| Formula | Space group | System | Method | Remark | Result | expt. |
|---|---|---|---|---|---|---|
| Ta3 Tl1 | P4/mmm | - | DFT-r2SCAN | - | cell parameter a 3.450 Å; unit-cell parameter c 6.367 Å; theoretical density 16.38 g/cc; mean nearest-neighbor separation 2.878 Å; smallest first-neighbour distance of thallium 2.989 Å; longest center-to-vertex distance in the Tl coordination polyhedron 3.450 Å | - |
| Li2PbGeSe2S2 | Fmm2 | - | DFT-HSE06 | - | cell parameter a 9.315 Å; b lattice parameter 9.572 Å; unit-cell parameter c 8.007 Å; theoretical density 4.799 g/cc; mean nearest-neighbor separation 2.432 Å | - |
| In2 N4 Sc1 Y1 | Cm | - | DFT-r2SCAN | - | cell parameter a 11.00 Å; b lattice parameter 3.328 Å; unit-cell parameter c 5.710 Å; theoretical density 6.757 g/cc; mean nearest-neighbor separation 2.296 Å; cell angle beta (conventional cell) 99.33 degrees | - |
| Ca4 Cd1 | I4/m | - | DFT-r2SCAN | doubtful: the k-mesh, or the interpolation on it, may be too coarse | cell parameter a 9.691 Å; unit-cell parameter c 3.947 Å | - |
| Mg2 N2 Ni1 | C2/m | (001)-plane biaxial strain: -1.5% | DFT-r2SCAN | - | cell parameter a 10.26 Å; b lattice parameter 4.041 Å; unit-cell parameter c 6.727 Å; theoretical density 3.816 g/cc; mean nearest-neighbor separation 1.915 Å; smallest first-neighbour distance of nickel 1.798 Å | - |
| Ag1 Cr2 O8 Sc1 | I4̄m2 | P = 5 GPa | DFT-HSE06 | - | cell parameter a 6.911 Å; unit-cell parameter c 6.001 Å; theoretical density 4.458 g/cc; mean nearest-neighbor separation 1.726 Å; smallest first-neighbour distance of silver 2.267 Å; longest center-to-vertex distance in the Ag coordination polyhedron 2.509 Å | - |
| Cd3Se2Te | P3m1 | - | DFT-r2SCAN | - | cell parameter a 4.439 Å; unit-cell parameter c 21.75 Å; theoretical density 5.574 g/cc; mean nearest-neighbor separation 2.685 Å | - |
| ThSi2-type yttrium disilicide | - | (001)-plane biaxial strain: +1.5% | DFT-r2SCAN | - | cell parameter a 4.037 Å; unit-cell parameter c 14.21 Å; theoretical density 4.162 g/cc; mean nearest-neighbor separation 2.591 Å; smallest first-neighbour distance of yttrium 3.089 Å; longest center-to-vertex distance in the Y coordination polyhedron 3.113 Å | unstrained YSi2 (alpha-ThSi2 type, I41/amd): a = 4.04, c = 13.42 Å; unstrained YSi2 (tetragonal, I41/amd): density = 4.39 g/cm³ (theoretical density) |
| MgCd2ZnS4 | R3m | - | DFT-HSE06 | - | cell parameter a 4.035 Å; unit-cell parameter c 39.78 Å; theoretical density 3.931 g/cc; mean nearest-neighbor separation 2.446 Å | - |
| CaMg₂N₂ (calcium magnesium nitride) | P3̄m1 | ε_[0001] = -2.25%, uniaxial | DFT-r2SCAN | - | cell parameter a 3.546 Å; unit-cell parameter c 5.922 Å; theoretical density 3.006 g/cc; mean nearest-neighbor separation 2.214 Å; smallest first-neighbour distance of nitrogen 2.120 Å; longest center-to-vertex distance in the N coordination polyhedron 2.207 Å | unstrained CaMg2N2 (P-3m1): a = 3.54, c = 6.091 Å |
| vacancy-ordered double perovskite rubidium hexabromostannate(IV) | - | - | DFT-r2SCAN | - | cell parameter a 10.75 Å; theoretical density 4.109 g/cc; mean nearest-neighbor separation 2.884 Å; smallest first-neighbour distance of bromine 2.622 Å; longest center-to-vertex distance in the Br coordination polyhedron 2.622 Å | a = 10.6 Å (J1_1 (K2PtCl6 type), diffraction) |
| In2 Rh1 Y1 | Cmcm | (100)-plane biaxial strain: +1.6% | DFT-r2SCAN | - | cell parameter a 4.288 Å; b lattice parameter 10.34 Å; unit-cell parameter c 7.889 Å; theoretical density 8.005 g/cc; mean nearest-neighbor separation 2.812 Å; smallest first-neighbour distance of yttrium 2.960 Å | - |